{"formula": "ScAlN2", "sg": "P4/mmm", "xc": "PBEsol", "calculated band gap Eg [eV]": 0.60}
{"formula": "L12 TaRh3", "sg": "Pm-3m", "lab value": "volume 14.38 Å³/atom (diffraction)", "xc": "WC", "average volume per atom [Å3/atom]": 14.3}
{"formula": "PbSi5Ge6", "sg": "P3m1", "xc": "PET-MAD-S 1.6 (machine-learned potential)", "formation energy per atom [eV atom⁻¹]": 0.10}
{"formula": "WTiO4", "sg": "Cmmm", "xc": "LDA", "lowest zone-center optical phonon frequency (negative if imaginary) [cm^-1]": 138.7}
{"formula": "half-Heusler yttrium palladium bismuthide", "lab value": "band gap 0.1 eV (4.6 K, scanning tunnelling spectroscopy)", "xc": "r2SCAN", "calculated band gap Eg [eV]": 0.21}
{"formula": "GaS", "sg": "P63/mmc", "case": "started as NiAs type", "xc": "LDA", "remark": "doubtful: it includes the strain energy of another functional's geometry", "energy relative to the P63/mmc phase [meV per atom]": 236.3}
{"formula": "ordered LaNi4In0.5Ga0.5", "sg": "P-6m2", "xc": "LDA", "formation energy per atom [eV atom⁻¹]": -0.34}
{"formula": "K4BiVCl12", "sg": "R-3m", "xc": "r2SCAN", "maximum spin magnetic moment on a single atom [μ_B]": 0.758}
{"formula": "ordered GaSb0.25As0.75", "sg": "R3m", "xc": "CHGNet 0.3.0 (machine-learned potential)", "average volume per atom [Å3/atom]": 25.2}
{"formula": "gallium antimonide-I", "lab value": "highest zone-centre phonon 225.6 cm⁻¹ (zinc blende, Raman scattering)", "xc": "r2SCAN", "remark": "without LO-TO splitting", "ω_max(Γ) [cm^-1]": 224}
{"formula": "ordered Sn1.5Ge1.5N4", "sg": "R3", "xc": "PET-OMat-S (machine-learned potential)", "average volume per atom [Å3/atom]": 13.6}
{"formula": "In6N5P", "sg": "P3m1", "xc": "PET-OMat-S (machine-learned potential)", "Voigt–Reuss–Hill shear modulus [GPa]": 42.22, "polycrystalline Young's modulus (Hill) [GPa]": 111.4, "elastic stiffness constant C11 [GPa]": 160.2, "elastic stiffness constant C12 [GPa]": 76.63, "elastic stiffness constant C13 [GPa]": 66.46, "elastic stiffness constant C33 [GPa]": 183.4}
{"formula": "ZrTaSi2", "sg": "Pmmm", "xc": "r2SCAN", "DOS within ~0.2 eV of EF [states/eV per atom]": 0.487, "Fermi velocity averaged over the Fermi surface [10⁵ m/s]": 6.086}
{"formula": "ordered CaTi0.5Zr0.5O3", "sg": "P4/mmm", "xc": "SevenNet-0 (machine-learned potential)", "Voigt–Reuss–Hill shear modulus [GPa]": 87.16, "polycrystalline Young's modulus (Hill) [GPa]": 222.9, "elastic stiffness constant C11 [GPa]": 275.7, "elastic stiffness constant C12 [GPa]": 132.8, "elastic stiffness constant C13 [GPa]": 90.44, "elastic stiffness constant C33 [GPa]": 330.4}
{"formula": "ordered Al0.5In0.5GaO3", "sg": "P-3m1", "xc": "LAK", "remark": "doubtful: it includes the strain energy of another functional's geometry", "formation energy per atom [eV atom⁻¹]": -2.31}
{"formula": "fluorite-type platinum dialuminide", "case": "(001) biaxial strain, ε = -1%", "lab value": "unstrained PtAl2 (Fm-3m): volume 17.20 Å³/atom (diffraction)", "xc": "MEAM (force field)", "average volume per atom [Å3/atom]": 18.7}
{"formula": "trigonal selenium", "case": "+1% uniaxial strain parallel to [0001]", "lab value": "unstrained Se (P3221): smallest direct gap 1.95 eV (at an unstated temperature)", "xc": "HSE06@PBE", "calculated direct band gap [eV]": 0.916}
{"formula": "Al4Sb3Bi", "sg": "P-4m2", "xc": "PBE+D4", "Debye temperature derived from elastic moduli [K]": 264.6}
{"formula": "LuAlO3 (LuAP)", "sg": "P63/mmc", "case": "(10-10) biaxial strain, ε = -0.5%", "xc": "PBEsol", "average volume per atom [Å3/atom]": 11.2}
{"formula": "pyrite iridium oxide", "case": "(111) biaxial strain, ε = +2%", "xc": "PW91", "strain energy [meV per atom]": 13.47, "mean biaxial stress (tension positive) [GPa]": 10.41}
{"formula": "4H-silicon carbide", "sg": "P63mc", "case": "-0.8% uniaxial strain parallel to [0001]", "xc": "PET-OMat-S (machine-learned potential)", "lowest zone-center optical phonon frequency (negative if imaginary) [cm^-1]": 190.7}
{"formula": "ordered BaZr0.5Ti0.5O3", "sg": "Fm-3m", "case": "(001) biaxial strain, ε = +1%", "xc": "B3LYP", "calculated direct band gap [eV]": 4.153}
{"formula": "CuIn", "sg": "Pm-3m", "xc": "PBE", "formation energy per atom [eV atom⁻¹]": 0.15}
{"formula": "Ga6PAs5", "sg": "P3m1", "xc": "PBEsol", "calculated direct band gap [eV]": 0.560}